Calculated properties

Formula & Space group & System & Method & Remark & Result & expt. \\
\hline
rhombohedral HfNi$_3$Cu$_2$ & R3m & (10$\bar{1}$7) surface, no spin & r²SCAN & - & surface energy 2.36 J/m² & - \\
monoclinic NiIrGe$_2$ & P2$_1$/c & - & r2SCAN+rVV10 & - & E$_{form}$ -0.36 eV atom⁻¹ & - \\
Sr3CaO4 & Pm-3m & - & r²SCAN & - & net spin moment 0.00 μB per atom & - \\
KHf3N4 & R-3m & - & r2SCAN+rVV10, for its lowest face & - & surface formation energy per unit area 0.84 J/m² & - \\
monoclinic Ti$_4$Ta$_2$C$_5$ & C2/m & - & r²SCAN & - & theoretical energy band gap 0.00 eV & - \\
orthorhombic ordered Co$_3$Ge$_{0.4}$Si$_{0.6}$ & Immm & - & r²SCAN & - & largest atomic magnetic moment 1.94 μB; magnetic polarization J 1.14 T; absolute spin polarisation at the Fermi level 46 %; min(E$_{non}$-FM) − E$_{FM}$ 71 meV per magnetic atom & - \\
A15 Ta$_3$Sb & - & interstitial hydrogen atom & r²SCAN & - & binding energy E$_b$ of one inserted H atom 0.11 eV; volume change on inserting one H atom 2.3 Å³; change in total magnetic moment of the cell on adding one H atom 0.00 μB & - \\
Lu2CdSe4 & Fd-3m & (111) surface & r2SCAN+rVV10 & - & surface energy 0.81 J/m² & - \\
orthorhombic YTh$_2$GeSi$_4$ & Cmcm & - & HSE & - & average volume per atom 20.8 Å3/atom & - \\
tetragonal Zr$_8$V$_7$Ge$_8$ & P$\bar{4}$m2 & - & r²SCAN & the magnetic order is undecided & largest atomic magnetic moment 1.25 μB; magnetic polarization J 0.00 T; absolute spin polarisation at the Fermi level 0.00 % & - \\
orthorhombic Na$_2$Ni$_2$Mo$_3$O$_{12}$ & Pna2$_1$ & pH: 7 & a Pourbaix diagram (r2SCAN+U, with tabulated energies of ions and oxides) & - & Gibbs free energy relative to the stable Pourbaix phases at 1.23 V and pH 7 0.09 eV atom⁻¹; dissolved plus gaseous atom fraction on an O- and H-free basis (pH = 7, E = 1.23 V) 100 %; volume of O-bearing solid corrosion products normalized to the volume of material consumed (pH 7, 1.23 V) 0.0 & - \\
orthorhombic Cr$_3$Sn$_4$Sb$_3$O$_{20}$ & Cmm2 & - & r²SCAN & - & ρ 6.44 g cm⁻³; energy relative to competing phases 6 meV/atom; E$_{coh}$ per atom 4.85 eV atom⁻¹ & - \\
MnSc2O4 & Fd-3m & - & r2SCAN+U & - & K$_0$ 157 GPa & - \\
monoclinic ordered SrSn$_{0.5}$Ge$_{1.5}$P$_3$O$_{12}$ & Cm & - & GGA-PBEsol & - & ρ 4.07 g cm⁻³; energy relative to competing phases 6 meV/atom & - \\
PrNiGe2 & Cmcm & (131) surface, no spin & r²SCAN & - & surface energy 1.13 J/m² & - \\
Mg3ZnO4 & P63/mmc & - & HSE & - & net spin moment 0.00 μB per atom & - \\
orthorhombic MnFe$_3$N$_4$ & Pmc2$_1$ & (010) surface & r²SCAN & - & E$_{vac}$ − E$_F$ 4.15 eV & - \\
Ge2V2O7 & C2/c & - & r2SCAN+U & - & largest atomic magnetic moment 1.45 μB; magnetic polarization J 0.00 T; min(E$_{non}$-FM) − E$_{FM}$ -3 meV per magnetic atom & - \\
monoclinic Cr$_3$Sb$_5$O$_{16}$ & C2/c & - & r2SCAN+U & - & ρ 6.20 g cm⁻³; energy relative to competing phases 12 meV/atom & - \\
cubic BAs & F-43m & - & r2SCAN+rVV10 & - & G-modulus 138 GPa; Young's modulus 313 GPa & shear modulus 128 GPa (zincblende, single crystal, averaged), Young's modulus 388 GPa (cubic, single crystal) \\
Na7Mg8CdOF23 & P1 & - & r2SCAN+rVV10 & - & net spin moment 0.00 μB per atom & - \\
Nb3AlSi2Sb3 & Pmmn & - & r2SCAN+rVV10 & - & theoretical energy band gap 0.00 eV & - \\
triclinic Sr$_7$Sn$_{23}$Sb$_2$O$_{32}$ & P1 & (001) surface & r²SCAN & may be polar & surface energy 0.49 J/m² & - \\
PbO2 & Fm-3m & - & r²SCAN & - & G-modulus 31.6 GPa; Young's modulus 89.1 GPa & - \\